Calculated properties

Crystal	Space group	System	Functional	Result	observed
CuHg₂GaSe₄	#121	-	r²SCAN+D4	calculated band gap 0.00 eV	-
Zr₄CoRh	#129	2:2 superlattice	r2SCAN meta-GGA	ΔE_f -0.40 eV/atom	-
TiVN₂	#164	3:3 superlattice	r2SCAN meta-GGA	mass per unit volume 5.796 g/cm³; mean nearest-neighbour distance 2.082 angstrom; length of lattice vector a 2.955 angstrom; lattice constant c 14.42 angstrom; average nearest-neighbor distance around Ti (CN = 6) 2.104 angstrom; average nearest-neighbor distance around V (CN = 6) 2.069 angstrom	-
ordered PbSe₀.₅S₀.₅	#129	2:2 superlattice	HISS	calculated band gap 0.89 eV	PbSe0.5S0.5 (alloy, Fm-3m): band gap = 0.33 eV (300 K)